Q: What does DFT-r2SCAN give for Ru2HfY (space group Fm-3m, #225)?
A: The mean Bader charge (Y) is 1.53 e, the mean Bader charge (Hf) is 1.49 e and the mean Bader charge (Ru) is -1.51 e.

Task: estimate the DFT-r2SCAN result for Au3AgCs4 (space group Pmm2, #25).
Answer: computed band gap with spin-orbit coupling 0.00 eV

Q: What does DFT-r2SCAN give for ScCuTeO6 (space group P42nm, #102)?
A: The distance to the next valence band of its spin is 0.29 eV.

Task: estimate the DFT-r2SCAN result for Au7Y3Ge4 (space group C2/m, #12).
Answer: states at the Fermi level per eV per atom of its element (Y 4d) 0.44, states at the Fermi level per eV per atom of its element (Au 5d) 0.072, states at the Fermi level per eV per atom of its element (Ge 4s) 0.027 and states at the Fermi level per eV per atom of its element (Ge 4p) 0.25

Q: What does DFT-r2SCAN give for TiMnLi2Se4 (space group P2/m, #10)?
A: The states at the Fermi level is 0.15 per eV per atom.

Task: estimate the DFT-r2SCAN result for ZrTi4Fe5 (space group P4/mmm).
Answer: mean Bader charge (Zr) 1.18 e, mean Bader charge (Ti) 1.19 e and mean Bader charge (Fe) -1.19 e

Task: estimate the r2SCAN+U result for MoV3K2F12 (space group R-3m, #166).
Answer: magnetic moment 0.61 μB per atom

Task: estimate the r2SCAN+rVV10 result for C10H8CoN6O4S2 (space group P-1, #2).
Answer: electron effective mass 2.20 electron masses

Task: estimate the r2SCAN+U result for Fe12O13 (space group P1, #1).
Answer: gap slope with pressure -10.5 meV/GPa, computed gap slope with log volume 1.69 eV, log moment slope with log volume 0.11 and hydrostatic bulk modulus 161 GPa

Q: What does DFT-r2SCAN give for Sn4Au3RhSr2 (space group P-4m2, #115)?
A: The interband ε2 (3 eV) is 11 and the interband ε2 (5 eV) is 6.3.

Q: What does r2SCAN+U give for Cs3Mn3V4O16 (space group P-1)?
A: The mean Bader basin volume (Cs) is 35.6 Å³, the mean Bader basin volume (Mn) is 7.9 Å³, the mean Bader basin volume (V) is 7.7 Å³ and the mean Bader basin volume (O) is 16.7 Å³.

Task: estimate the DFT-r2SCAN result for GaMn4SiC2 (space group P-6m2, #187).
Answer: plasma frequency 2.88 eV, rms Fermi velocity 2.82 ×10⁵ m/s, resistivity times mean free path 18.6 ×10⁻¹⁶ Ω m², lowest plasma frequency 2.25 eV, highest plasma frequency 3.15 eV and resistivity times mean free path along best axis 15.7 ×10⁻¹⁶ Ω m²

Task: estimate the DFT-r2SCAN result for ZrPuBa2O6 (space group Fm-3m, #225).
Answer: formation energy -3.44 eV per atom

Q: What does DFT-HSE06 give for PrFeO3 (space group Pnma) (remark: 4f moments left out)?
A: The sizes of the largest moments within atomic spheres (Fe) is 3.98 μB.
Measurements on it find an ordered moment of 4.14 μB (for Fe, 8 K, neutron powder diffraction).

Q: What does DFT-r2SCAN give for Sn13Co2 (space group P-1, #2)?
A: The elastic constant (C44) is 23.6 GPa, the elastic constant (C55) is 21.8 GPa, the elastic constant (C66) is 22.0 GPa, the elastic constant (C14) is 2.4 GPa, the elastic constant (C15) is -5.1 GPa and the elastic constant (C16) is -6.2 GPa.

Q: What does DFT-r2SCAN give for Li4GeIrO6 (space group C2, #5)?
A: The electrons per atom (filled shells, Ge 4s) is 0.6, the band centre from the valence band top (filled shells, Ge 4s) is -8.49 eV, the electrons per atom (filled shells, Ge 4p) is 0.9, the band centre from the valence band top (filled shells, Ge 4p) is -6.16 eV, the electrons per atom (filled shells, Ir 5d) is 6.8 and the band centre from the valence band top (filled shells, Ir 5d) is -3.44 eV.

Q: What does DFT-HSE06 give for RbNiInBr6 (space group P312)?
A: The computed band gap is 3.82 eV.

Q: What does DFT-r2SCAN give for Mg4CaGe2 (space group P42/mnm, #136)?
A: The colour CIELAB (L*) is 82, the colour CIELAB (a*) is -4, the colour CIELAB (b*) is 2 and the colour CIELAB (C*) is 4.

Q: What does DFT-r2SCAN give for SnFeW (space group F-43m, #216)?
A: The electron effective mass is 0.22 electron masses.

Q: What does DFT-r2SCAN give for Ni3Ti-type Pt3Hf?
A: The formation energy is -1.15 eV per atom.
When it is measured, the formation enthalpy is -513 kJ/mol (298 K).

Task: estimate the DFT-r2SCAN result for IrCo2Si (space group F-43m, #216).
Answer: states at the Fermi level 0.56 per eV per atom

Task: estimate the DFT-r2SCAN result for ZrSrSiO5 (space group C2/c, #15).
Answer: gap slope with pressure 19.2 meV/GPa, computed gap slope with log volume -2.18 eV, computed least direct gap slope with log volume -1.66 eV and hydrostatic bulk modulus 113 GPa

Q: What does r2SCAN+rVV10 give for Bi3YS6 (space group P21/m, #11)?
A: The electrons per atom (filled shells, Y 4d) is 1.7, the electrons per atom (filled shells, Bi 6s) is 1.9, the band centre from the valence band top (filled shells, Bi 6s) is -10.16 eV, the electrons per atom (filled shells, Bi 6p) is 2.2, the electrons per atom (filled shells, S 3p) is 4.7 and the band centre from the valence band top (filled shells, S 3p) is -2.45 eV.

Q: What does DFT-r2SCAN give for Hf2CuNaSe5 (space group Cmcm, #63)?
A: The electron effective mass is 0.66 electron masses.